DFT results

Q: What does AM05 give for cadmium gallium sulfide (Fd-3m)?
A: The hole conductivity effective mass (directional harmonic mean) is 0.692 m₀.
Measurements on CdGa2S4 (I-4) find a hole mass of 0.59 m_e (single crystal, 10 K, analysis of measured exciton spectra).

Task: estimate the GGA-PBE result for manganese ditelluride (Pa-3).
Answer: total magnetic moment per atom 1.05 μ_B/atom